{"formula": "GaGeSe", "sg": "R-3m", "xc": "an optimally tuned hybrid (PBE-based)", "tuned share of exact exchange at short range [%]": 26.4, "spread of the Wannier function that it's tuned on [Å²]": 2.36}
{"formula": "ScRh3B2", "sg": "C2/c", "xc": "r2SCAN meta-GGA", "volume [Å³ per atom]": 12.5}
{"formula": "Sr7Ge2Te2S7", "sg": "Pmn21", "xc": "r2SCAN meta-GGA", "volume [Å³ per atom]": 27.7}
{"formula": "PON", "sg": "Pnma", "xc": "GGA-PBEsol", "volume [Å³ per atom]": 15.0}
{"formula": "SbF3", "sg": "C2/c", "xc": "HSE06+D3", "net moment [μB per atom]": 0.00}
{"formula": "Cu2CdO2", "sg": "C222", "xc": "r2SCAN meta-GGA", "mean electron mass [electron masses]": 0.79}
{"formula": "Lu6Be5F28", "sg": "I-4m2", "xc": "r2SCAN meta-GGA", "remark": "without LO-TO splitting", "top optical phonon [cm⁻¹]": 878}
{"formula": "NaLiPdS2", "sg": "Imm2", "xc": "r2SCAN meta-GGA", "hole mass in the heaviest direction [mₑ]": 4.13, "holes' distance to the next band at their edge [eV]": 1.63, "least vertical distance from the electrons' band to the next, near its edge [eV]": 2.83, "holes' least distance to the next band, among the states near their edge [eV]": 1.10, "distance from the electrons' edge to the other spin's [eV]": 0.00, "distance from the holes' edge to the other spin's [eV]": 0.00}
{"formula": "ScOI", "sg": "Pmmn", "xc": "derived from perturbation theory for the dielectric response (r²SCAN)", "birefringence within the layers": 0.354}
{"formula": "CoSc(BO3)2", "sg": "R32", "xc": "HSE06 hybrid DFT", "calculated band gap [eV]": 3.90}
{"formula": "K30CdO16", "sg": "Fmmm", "xc": "r2SCAN meta-GGA", "net moment [μB per atom]": 0.00}
{"formula": "Na2SrHgSb2", "sg": "Pmc21", "xc": "r²SCAN+rVV10", "density [g/cm³]": 5.52, "cohesive energy [eV/atom]": 2.47}
{"formula": "Cu5Al", "sg": "Pmmn", "xc": "r2SCAN meta-GGA", "volume [Å³ per atom]": 11.8}
{"formula": "TaNbSe6", "sg": "P21/m", "xc": "r²SCAN+rVV10", "calculated band gap [eV]": 0.00}
{"formula": "Ca(SCN)Cl", "sg": "Pnma", "xc": "r2SCAN meta-GGA", "electronic permittivity": 3.48}
{"formula": "NbIr", "sg": "P4/mmm", "xc": "r2SCAN meta-GGA", "density [g/cm³]": 14.95, "energy above competing phases [meV/atom]": -2, "cohesive energy [eV/atom]": 7.34, "states at Fermi level [per eV per atom]": 0.77, "measured": "density = 15.2 g/cm³ (L1_0)"}
{"formula": "Os2Au3GaAl2", "sg": "P4/mmm", "xc": "GGA-PBEsol", "resistivity at 300 K of a square wire 8 nm wide [μΩ cm]": 16.6}
{"formula": "Y3MgN", "sg": "Pm-3m", "xc": "GGA-PBE", "calculated band gap [eV]": 0.00}
{"formula": "Cu2ZnSnSe4", "sg": "Pmm2", "xc": "r²SCAN+rVV10", "energy of formation [eV per atom]": -0.43, "measured": "Cu2ZnSnSe4 (I-4): formation enthalpy = -391.91 kJ/mol (298 K, calorimetry from elements)"}
{"formula": "Cs3AgGe4", "sg": "Pmmn", "xc": "r²SCAN, under hydrostatic pressure", "bulk modulus under hydrostatic pressure [GPa]": 16}
{"formula": "Re2C", "sg": "P63/mmc", "xc": "GGA-PBEsol", "lowest plasma frequency of any direction [eV]": 5.07, "highest plasma frequency of any direction [eV]": 8.04, "root-mean-square Fermi velocity [10⁵ m/s]": 8.37, "resistivity times mean free path [10⁻¹⁶ Ω m²]": 10.8, "resistivity times mean free path, along the best axis [10⁻¹⁶ Ω m²]": 6.6, "resistivity times mean free path, along the worst axis [10⁻¹⁶ Ω m²]": 15.8}
{"formula": "CsAc(CO3)2", "sg": "C2/c", "xc": "r2SCAN meta-GGA", "density [g/cm³]": 4.76, "cohesive energy [eV/atom]": 5.97}
{"formula": "Na3PO4", "sg": "R3c", "xc": "r²SCAN, of the electrons alone, at long wavelengths", "refractive index": 1.505, "birefringence": 0.001, "measured": "Na3PO4 (P-421c): refractive index = 1.508 (at 589 nm, greatest principal value)"}
{"formula": "TeO2", "sg": "P21/c", "xc": "r²SCAN, of the electrons alone", "birefringence": 0.341, "refractive index": 2.189, "measured": "TeO2 (phase not stated): refractive index = 2.26 (at 633 nm, circularly polarised light); TeO2 (tellurite, Pbca): size of the birefringence = 0.35 (single crystal, at 671 nm)"}
{"formula": "BaIn4Pb4", "sg": "I4/mmm", "xc": "r2SCAN meta-GGA", "energy of formation [eV per atom]": -0.18}
{"formula": "YPd2Zn3", "sg": "P6/mmm", "xc": "r2SCAN meta-GGA", "density [g/cm³]": 8.14, "energy above competing phases [meV/atom]": -50, "cohesive energy [eV/atom]": 3.45, "states at Fermi level [per eV per atom]": 0.51}
{"formula": "Fe2RhPd", "sg": "I4/mmm", "xc": "r2SCAN meta-GGA", "net moment [μB per atom]": 0.00}
{"formula": "Ba2TiOF6", "sg": "Cc", "xc": "GGA-PBEsol", "energy of formation [eV per atom]": -3.70}
{"formula": "NiAs-type MnSe", "xc": "HSE06+D3", "volume [Å³ per atom]": 19.1, "measured": "MnSe (P63mc): volume = 24.70 Å³/atom (diffraction)"}
{"formula": "SnBrF3", "sg": "P4/mmm", "xc": "rev-vdW-DF2", "energy above competing phases [meV/atom]": 37}
{"formula": "CaBiO2Br", "sg": "I4mm", "xc": "HSE06 hybrid DFT", "calculated band gap [eV]": 3.25}
{"formula": "BiTeF", "sg": "P3m1", "xc": "vdW-DF3-opt2", "energy of formation [eV per atom]": -1.17}